Calculated properties

V3In2N (P4132) by PET-OMat-S (machine-learned potential) → lowest optical phonon at the zone centre (negative if imaginary) -79.49 cm⁻¹
cubic magnesium zinc selenide (MgZn$_3$Se$_4$) (Pm$\bar{3}$m, #221) by SevenNet-l3i5 (machine-learned potential) → volume 19.8 Å³/atom
tetragonal intermetallic La$_2$Pd$_3$IrGa$_4$ (P4mm, #99) by PBE → density of states within about 0.2 eV of the Fermi level 0.837 states/eV per atom
MoReSe4, sheet by PW91 → work function 4.34 eV
tetragonal Au$_2$BC$_2$ (I4/mmm, #139) by SevenNet-l3i5 (machine-learned potential) (remark: without LO-TO splitting) → highest zone-center phonon 1368 cm-1
cubic intermetallic FePd (Pm$\bar{3}$m, #221) by PBEsol (remark: not the ground state) → magnetic moment 1.70 μB/atom [lab value: Fe0.5Pd0.5 (alloy, Fm-3m): saturation moment per atom 1.604 μB]
orthorhombic Si$_2$GeO$_6$ (C222, #21) by PBE (remark: doubtful) → hole mass (harmonic mean over directions) 2.844 m_e
CaCu5-type LaCo$_5$ (P6/mmm, #191) by PBEsol → density 8.631 g/cm³, mean distance to the nearest neighbour 2.503 Å, lattice constant a 4.944 Å, lattice constant c 3.940 Å, mean distance from the Co site to its first shell of neighbours 2.446 Å [lab value: density 8.05 g/cm³ (CaCu5 type), a = 5.12, c = 3.98 Å]
zinc selenide (ZnSe) by PBEsol+D3(BJ) → volume 22.3 Å³/atom [lab value: volume 22.76 Å³/atom (diffraction)]
tetragonal intermetallic NiPtAg$_2$Ru$_4$ (P4/mmm, #123), fixed NiPtAg$_2$Cu$_4$ cell by PBEsol → mean distance to the nearest neighbour 2.549 Å, mean distance from the Ru site to its first shell of neighbours 2.704 Å
orthorhombic Hf$_3$SiO$_8$ (Immm, #71), -1.5% biaxial strain parallel to (100) by r2SCAN → electron effective mass 0.98 m_e
tetragonal Pd$_8$PI (P$\bar{4}$, #81), ε_[110] = -1%, uniaxial by PBE → volume 16.5 Å³/atom
rhombohedral intermetallic MnFe$_3$ (R$\bar{3}$m, #166) by PET-OMat-S (machine-learned potential) → bulk modulus 170 GPa
orthorhombic potassium lithium gold sulfide (KLiAu$_2$S$_2$) (Amm2, #38), (001) biaxial strain, ε$_∥$ = +1.6%, ε$_⊥$ = 0 by r²SCAN+D3(BJ)-ATM → lowest optical phonon at the zone centre (negative if imaginary) -171.2 cm⁻¹
monoclinic Si$_3$Ge$_3$N$_8$ (Pm, #6), -0.75% biaxial strain parallel to (001) by PBE → hole mass (harmonic mean over directions) 1.346 m_e
Ga3AlN2AsP (Cm), -0.75% biaxial strain in the (010) plane by vdW-DF-cx (remark: doubtful) → density of states within about 0.2 eV of the Fermi level 0.077 states/eV per atom